Calculated properties

paratellurite (tellurium(IV) oxide) was studied in hybrid DFT (HSE06), where its cell volume per atom equals 15.4 Å³ per atom. In the lab, it shows a volume of 14.66 Å³/atom (diffraction).
rubidium calcium trifluoride (RbCaF₃) (No. 140) was studied in DFT (r2SCAN), where its cell volume per atom equals 17.5 Å³ per atom. Measurements on RbCaF3 (Pm-3m) find a volume of 17.56 Å³/atom (diffraction).
Li₈SrPt intermetallic (No. 225) was studied in DFT (r2SCAN), where its density ρ equals 2.30 g/cm^3, its signed distance to the hull of all other phases (positive above) equals 99 meV atom⁻¹, its atomisation energy per atom equals 2.12 eV/atom and its DOS(EF) equals 0.41 per eV per atom.
Within DFT (r2SCAN), barium copper oxide (BaCu₂O₄) (No. 88) is found to have a low-frequency dielectric constant of 12.7.
Within DFT (r2SCAN), Li₂Tm₂Zn₁₅ intermetallic (No. 166) is found to have a mean linear thermal expansion coefficient at 300 K within the full quasi-harmonic approximation (r2SCAN) of 20.9 ppm/K, an absolute ratio of negative- to positive-Grüneisen mode contributions to thermal expansion at 300 K, calculated with r²SCAN of 0.0 % and a product of the modulus of elasticity E and the squared mean coefficient of linear thermal expansion at 300 K from r²SCAN of 44.0 J/(m³ K²).
Within a learned potential, harmonic, on a structure that the potential relaxed and DFT didn't, La2IClO6 (P21/c) (element: I) is found to have a frequency of the softest zone-centre optic mode with a machine-learning interatomic potential (negative when imaginary) of 48 cm⁻¹, a highest zone-centre mode wavenumber from an ML force field neglecting LO/TO splitting of 764 cm⁻¹, a lowest cell-doubling zone-boundary phonon frequency (MLIP, imaginary modes shown as negative) of 8 cm⁻¹ and a maximum phonon frequency (machine-learning potential) of 785 cm⁻¹.
Pt₇Al intermetallic (No. 225) was studied in DFT (r2SCAN), where its density ρ equals 19.20 g/cm^3, its signed distance to the hull of all other phases (positive above) equals 27 meV atom⁻¹, its atomisation energy per atom equals 5.77 eV/atom and its DOS(EF) equals 1.16 per eV per atom.
tricesium bismuthide (Cs₃Bi) (No. 225) was studied in r2SCAN+rVV10, where its density ρ equals 5.15 g/cm^3, its signed distance to the hull of all other phases (positive above) equals -108 meV atom⁻¹ and its atomisation energy per atom equals 1.76 eV/atom. As measured, it has a density of 4.92 g/cm³ (β).
sodium bis(oxalate)borate (NaBC₄O₈) (No. 125) was studied in DFT (r2SCAN), where its density ρ equals 2.17 g/cm^3 and its atomisation energy per atom equals 5.80 eV/atom.
Within DFT (r2SCAN), lithium magnesium hydride (LiMgH₃) (No. 33) is found to have a density ρ of 1.24 g/cm^3, a signed distance to the hull of all other phases (positive above) of 23 meV atom⁻¹ and an atomisation energy per atom of 2.38 eV/atom.
Within hybrid DFT (HSE06), CsVTeO6 (Ima2) is found to have a low-frequency dielectric constant of 23.6.
Within r2SCAN, static, by perturbation theory, Sr2SnSe3S (Ama2) is found to have a d_powder(ω = 0) of 16.51 pm/V and a static SHG coefficient d for parallel polarizations in the optimal direction of 24.93 pm/V.
Within DFT-PBE, lithium beryllium silicide (Li₂BeSi) (No. 194) is found to have a formation energy of -0.20 eV/atom.
B1 scandium monosulphide was studied in PBEsol, at 300 K with vibrations, where its PBEsol volume at 300 K including vibrational effects equals 17.28 Å³ per atom. When it is measured, the volume is 17.23 Å³/atom (diffraction).
RuIrInSn₃ intermetallic (No. 160) was studied in PET-MAD, harmonic, on a structure that the potential relaxed and DFT didn't, where its frequency of the softest zone-centre optic mode with a machine-learning interatomic potential (negative when imaginary) equals 51 cm⁻¹, its highest zone-centre mode wavenumber from an ML force field neglecting LO/TO splitting equals 170 cm⁻¹, its lowest cell-doubling zone-boundary phonon frequency (MLIP, imaginary modes shown as negative) equals 31 cm⁻¹, its largest imaginary phonon frequency from a machine-learning potential (given as negative, 0 if none) equals 0 cm⁻¹, its maximum phonon frequency (machine-learning potential) equals 181 cm⁻¹ and its ⟨ωph⟩ (ML potential) equals 115 cm⁻¹.
aluminium oxide hydroxide (AlO(OH)) (No. 31) was studied in optB86b-vdW, where its cell volume per atom equals 7.2 Å³ per atom. Measurements on AlO(OH) (Pmn21) find a volume of 7.05 Å³/atom (diffraction).
sodium strontium phosphide (NaSrP) (No. 129) was studied in hybrid DFT (HSE06), where its calculated electronic band gap equals 1.85 eV.
Within DFT (r2SCAN), LuBi₂O₄Cl (No. 123) is found to have a density ρ of 8.76 g/cm^3, a signed distance to the hull of all other phases (positive above) of -56 meV atom⁻¹ and an atomisation energy per atom of 4.90 eV/atom.
Within DFT-PBEsol, tantalum tungsten boride (Ta₂WB₂) (No. 127) is found to have a thermal pressure coefficient at 300 K (PBEsol) of 4.37 MPa/K and a magnitude of the average linear CTE at 300 K from PBEsol of 4.8 ppm/K.
rubidium thorium fluoride (Rb₂ThF₆) (No. 189) was studied in hybrid DFT (HSE06), where its calculated electronic band gap equals 8.73 eV.
yttrium niobium sulfide (YNb₃S₆) (No. 155) (temperature: 300) was studied in Boltzmann equation in r2SCAN, where its r2SCAN BTE lattice thermal conductivity at 300 K, averaged over x, y and z equals 12.18 W/(m·K).
chalcopyrite GaAlAs₂ was studied in optB86b-vdW, where its net magnetization equals 0.00 μB/atom.
Sr2Rh2Sn (Immm) was studied in DFT-PBEsol, where its formation energy equals -0.47 eV/atom.
Within phonons alone in r2SCAN, at 300 K, barium gold germanide (BaAuGe₃) (No. 107) is found to have an electronic mean free path ℓ at T = 300 K calculated with r²SCAN of 10.2 nm.
K7Li4Ca4Ag4 (I4/mmm) was studied in DFT (r2SCAN), where its net magnetization equals 0.00 μB/atom.
thallium tin selenide (Tl₄Sn₃Se₅) (No. 1) was studied in hybrid DFT (HSE06), where its calculated electronic band gap equals 1.07 eV.
LiPdBi (I4mm) was studied in r2SCAN+rVV10, where its formation energy equals -0.40 eV/atom.
Within r2SCAN+rVV10, K3AuSn4 (Pmmn) is found to have a cell volume per atom of 35.1 Å³ per atom.
Within DFT (r2SCAN), Li2AuIn2 (I41/amd) is found to have a formation energy of -0.41 eV/atom.
Within r2SCAN+rVV10, digallium trisulfide (Ga₂S₃) (No. 160) is found to have a formation energy of -0.76 eV/atom. Measurements on Ga2S3 (Cc) find a formation enthalpy of -1.07 eV/atom (298 K, thermochemical tables).
Within DFT (r2SCAN), SrIrGe3 (I4mm) is found to have a formation energy of -0.57 eV/atom.
Within DFT (r2SCAN), vacancy-ordered double perovskite K2TiCl6 (Fm-3m) is found to have an electronic dielectric permittivity εel (r2SCAN meta-GGA) of 3.34.